alpha-magnesium chloride, 2D slab, thickness of 4 layers by HSE06+D3 -> average nearest-neighbor distance 2.499 Å, thickness d from the bottommost to the topmost atom 20.80 Å, mean interlayer d-spacing 6.026 Å
beta-ditantalum nitride, Ga dopant on a Ta site, 16.7% Ga-doped by r2SCAN+SOC -> D(E) averaged from about 0.4 eV below to about 0.4 eV above EF 0.320 states/eV per atom
Zr₃O (P6₃22), Bi dopant on a Zr site, 1 in every 18 substituted by r²SCAN -> energy of substitution 1.0 eV
La₂NiAg (P2₁/m) by r²SCAN -> length of lattice vector a 5.906 Å, b 4.546 Å, c lattice constant 8.106 Å
HfZr₄Se₁₀ (C2/m) by BEEF-vdW -> calculated widest band gap in the vicinity of the Fermi level 0.486 eV, calculated ε(lowest unoccupied) − ε(highest occupied) 0.486 eV
Y₃Zn₂Ga (P4/mmm) by PET-OMAD-S (machine-learned potential) -> bulk modulus K 62 GPa
RhSn2 (I4/mcm), (101) surface, 6.4 Å film by r2SCAN+SOC -> surface energy γ 0.8 J/m2
1T-platinum diselenide by LDA -> ΔEf -0.4 eV/atom
IrIn₃ (Cmcm) by PBEsol -> bulk modulus K 103 GPa
WRu₂Zn (Fm3̄m), (110) slab, 6.4 Å thick film by r2SCAN+SOC -> workfunction 4.8 eV
SiSn (I4̄m2), Ge dopant on a Sn site (next to 4 Sn), 10% Ge-doped by r²SCAN -> length of lattice vector a 4.208 Å, c lattice constant 29.93 Å, ⟨d⟩ from the doped site to its 4 NNs 2.622 Å, relative change in volume per atom -2.094 %
MnFe2Pt2Ni5 (C2/m), neutral Pt vacancy, 30-atom cell by HSEsol -> D(E) averaged from about 0.4 eV below to about 0.4 eV above EF 0.299 states/eV per atom, spin polarization near EF -34.88 %, total spin moment per cell 45.58 μ_B, largest single-site spin moment (m_max) 3.942 μ_B
Pb₄SnS₃Se₂ (Cm), Bi dopant on a Se site (next to 6 Pb), 1 in every 6 substituted by PBEsol -> energy of substitution 2.2 eV
BaSr₂CaSe₄ (P2/m), neutral antisite Ca on the Ba sublattice, 32-atom supercell, elemental reference states by r²SCAN -> E_form 0.1 eV
ZnV₂O₆ (zinc metavanadate) (C2), Te dopant on a vanadium site, 1 in every 8 substituted by PBEsol0 -> calculated widest band gap in the vicinity of the Fermi level 2.284 eV, calculated ε(lowest unoccupied) − ε(highest occupied) 1.663 eV, total spin moment per cell 1 μ_B, largest single-site spin moment (m_max) 0.192 μ_B [expt.: undoped ZnV2O6 (C2/m): band gap 2.09 eV (powder, diffuse reflectance)]
Sr₃Rh₂Cu (R3̄c), neutral native Cu interstitial, 24 atoms/cell by r²SCAN -> maximum atomic displacement in the host lattice 0.360 Å